Ca3GeO [Imma], (001) biaxial strain, ε = +0.75% | DFT-PBEsol (remark: without LO-TO splitting) | highest Γ-point phonon frequency 377 cm^-1
hexagonal MoP, (11-20) biaxial strain, ε = -2% | DFT-PBEsol | min. optical phonon freq. at Γ (imag. as negative) 426.3 cm^-1 | electron-phonon coupling strength λ 0.264 | electron MFP at 300 K 11.46 nm
ordered In0.6Ga0.2Al0.2P [Cm], 4 GPa | DFT-HSE06 | calculated smallest direct gap 2.293 eV
MnFeZnAl3 [I4/mmm] | DFT-PBEsol | atomic volume 12.7 Å³ per atom
ordered ZrSi0.25Ge0.75Te0.5Se0.5 [Fmm2] | SG4 (remark: doubtful: it relaxed to a cell whose proportions differ from the given one's by over 8%) | atomic volume 19.7 Å³ per atom
HfZr2NbN4 [I4/mmm] | PET-OMat-S (machine-learned potential) | bulk modulus K 254 GPa
ordered AlP0.6As0.4 [R3m] | r²SCAN-L | calculated VBM–CBM gap 1.63 eV
L12 TiPt3 [Pm-3m] | rSCAN | atomic volume 15.1 Å³ per atom [experimental value: volume 14.80 Å³/atom (diffraction)]
GaAl2As2Sb [I-4m2] | DFT-r2SCAN | me* 0.20 m0
CsSnCl2Br [Cm] | SOGGA | atomic volume 35.4 Å³ per atom
Mg3Cd3SeTe5 [P3m1] | DFT-HSE06 | calculated smallest direct gap 2.051 eV
PbSi7C2Ge6 [Imm2], +1.6% uniaxial strain along [001] | DFT (LDA) | atomic volume 18.2 Å³ per atom
AgScO2 [R-3m] | DFT-PBEsol | min. optical phonon freq. at Γ (imag. as negative) -301.2 cm^-1
TiNbAlC [P-6m2] | PBEsol+DMFT | calculated VBM–CBM gap 0.00 eV
Sc2RhZn3 [R-3m] | PBEsol+DMFT | maximum PM-phase persistent d-shell moment 0.052 μB | maximum short-time (τ = 0) d-shell moment 1.117 μB | quasiparticle mass enhancement 1.024
LaNi2Ga [R-3m], at the lattice parameters of LaNi2Si | DFT-HSE06 (remark: doubtful: the average over energy may be far from the value at the Fermi level itself, and can even change the other way) | electronic density of states near the Fermi level (within about 0.2 eV) 0.609 states/eV per atom
TaWSe3S [Pm] | rMS-RPBEl | electronic density of states near the Fermi level (within about 0.2 eV) 0.479 states/eV per atom
Co2GaGe2 [P-3m1] | DFT-PBEsol | atomic volume 13.4 Å³ per atom
PdPtNi2 [P4/mmm], at the lattice parameters of FePtNi2 | DFT-HSE06 | magnetic moment per atom 0.68 μ_B/atom
Ca3ZnO [Pm-3m] | rMS-RPBEl | electronic density of states near the Fermi level (within about 0.2 eV) 0.547 states/eV per atom
Au2MnGeS4 [I-4] | PBEsol+SOC | largest on-site spin moment 4.104 μB | maximum absolute local orbital moment 0.005 μB
ordered Ga0.875Al0.125Te [P3m1], at the lattice parameters of Ga7AlSe8 | r²SCAN+D3(BJ) (remark: without LO-TO splitting) | highest Γ-point phonon frequency 455 cm^-1
NbAuLi [Cmme], 3 GPa | DFT-r2SCAN | largest Nb–ligand distance in the first coordination shell 3.023 Å | change in cell volume -5.191 %
HfMoZrCN2 [Cmcm] | DFT (LDA) | electronic density of states near the Fermi level (within about 0.4 eV) 0.535 states/eV per atom
BaPt2Ga2 [I4/mmm] | DFT-r2SCAN | electron-phonon resistivity at 300 K 24.2 micro-ohm cm
Sr2PtH4 [I4/mmm] | DFT-r2SCAN | formation energy from the elements -0.71 eV/atom
ZnGeN2 [P6_3/mmc] | N12 (remark: doubtful: the cell isn't fully relaxed) | electronic density of states near the Fermi level (within about 0.2 eV) 0.160 states/eV per atom | elastic constant C11 112.8 GPa | elastic constant C12 55.99 GPa | elastic constant C13 63.38 GPa | elastic constant C33 388.9 GPa | elastic constant C44 -56.09 GPa
Ba2SrCaCu [P4/mmm] | PET-OMat-S (machine-learned potential) | elastic constant C44 9.94 GPa | Poisson's ratio (Voigt–Reuss–Hill average) 0.248 | longitudinal acoustic velocity (polycrystalline average) 2.731 km s⁻¹ | polycrystalline shear wave velocity 1.582 km s⁻¹ | Debye temperature (elastic) 143.9 K
ordered In0.5Ga0.5I3 [C2] | rVV10 | atomic volume 38.1 Å³ per atom
Ti3W2Al [P4/mmm] | EAM (force field) (remark: doubtful: it relaxed to a cell whose proportions differ from the given one's by over 8%) | atomic volume 17.0 Å³ per atom
La2TiTe [R-3m] | DFT-HSE06 (remark: not the ground state) | calculated VBM–CBM gap 0.00 eV
InSiS3 [P-31m] | rVV10 | elastic constant C33 37.27 GPa | elastic constant C44 6.41 GPa | highest Γ-point phonon frequency of the simulation cell 554.4 cm^-1 | Poisson's ratio (Voigt–Reuss–Hill average) 0.283